Ir2GeSi (Pmn21) was studied in SevenNet-l3i5 (machine-learned potential), where its cell volume per atom equals 15.0 Å³ per atom. As measured, Li2HOI (Pnma) has a volume of 19.12 Å³/atom (diffraction). Within GGA-PBE, Li2HOI (Pnma) is found to have a cell volume per atom of 19.6 Å³ per atom. L12 Pd3Au was studied in LDA, where its cell volume per atom equals 14.7 Å³ per atom. Within GGA-PBEsol, Ge2CO6 (C222) is found to have a cell volume per atom of 13.1 Å³ per atom. TaAsBr (P-3m1) was studied in PBE+D3(BJ), where its cell volume per atom equals 20.2 Å³ per atom. In experiments on TaCo3 (Pm-3m), the volume is 12.36 Å³/atom (diffraction). Within GGA-PBEsol, L12 TaCo3 is found to have a cell volume per atom of 11.5 Å³ per atom. In experiments on unstrained Ta2O5 (Pmmm), the volume is 12.73 Å³/atom (diffraction). ditantalum pentoxide (Pmmn) (+2.4% biaxial strain in the (001) plane) was studied in SevenNet-0 (machine-learned potential), where its cell volume per atom equals 14.8 Å³ per atom. Within SevenNet-0+D3(BJ) (machine-learned potential), GaAlAsSb (P3m1) (-1% uniaxial strain along [1-100]) is found to have a cell volume per atom of 25.6 Å³ per atom. Within GGA-PBEsol, HgBe3S2Se2 (Pmm2) (-2% biaxial strain in the (010) plane) is found to have a cell volume per atom of 17.6 Å³ per atom. WMo2VSe8 (P-6m2) was studied in PBE+D3(BJ), where its cell volume per atom equals 19.6 Å³ per atom. Cd5HgS6 (P3m1) was studied in PET-OMat-S (machine-learned potential), where its cell volume per atom equals 26.3 Å³ per atom. Within GGA-PBE, CrMnSe2 (P-3m1) (at 2.5 GPa) (remark: not the ground state) is found to have a cell volume per atom of 17.8 Å³ per atom. TaSbO5 (Pm) was studied in GGA-PBE, where its cell volume per atom equals 14.3 Å³ per atom. ScAgO3 (P63cm) (at 2 GPa) was studied in PET-OMAD-S (machine-learned potential), where its cell volume per atom equals 12.0 Å³ per atom. Within GGA-PBE, HfZr2TiO8 (Pm) (+1.5% biaxial strain in the (001) plane) is found to have a cell volume per atom of 20.4 Å³ per atom. Within GGA-PBEsol, GaIn3P4 (Cm) is found to have a cell volume per atom of 23.9 Å³ per atom. Within optB88-vdW, ZrSiC2 (P63mc) (-3% biaxial strain in the (0001) plane) is found to have a cell volume per atom of 12.8 Å³ per atom. When unstrained LaSn3 (Pm-3m) is measured, the volume is 27.34 Å³/atom (diffraction). Within GGA-PBEsol, L12 lanthanum tristannide (+0.75% uniaxial strain along [001]) is found to have a cell volume per atom of 26.5 Å³ per atom. In the lab, unstrained SrF2 (Fm-3m) shows a volume of 16.26 Å³/atom (diffraction). Within GGA-PBE, strontiofluorite (strontium difluoride) (+0.5% biaxial strain in the (001) plane) is found to have a cell volume per atom of 16.8 Å³ per atom. Ag2NiSn (Pm) was studied in MACE-MPA-0 (machine-learned potential), where its cell volume per atom equals 17.3 Å³ per atom. In experiments on CuI (P63mc), the volume is 28.51 Å³/atom (diffraction). Within GFN1-xTB (tight binding), wurtzite CuI (P63mc) is found to have a cell volume per atom of 29.7 Å³ per atom. Within r2SCAN+D3(BJ), InGaSe2 (R3m) is found to have a cell volume per atom of 26.8 Å³ per atom. Au5HCl4 (I4/mmm) (at 3 GPa) was studied in r2SCAN+D3(BJ), where its cell volume per atom equals 21.1 Å³ per atom. Within GGA-PBE, C15 ScAl2 is found to have a cell volume per atom of 18.2 Å³ per atom.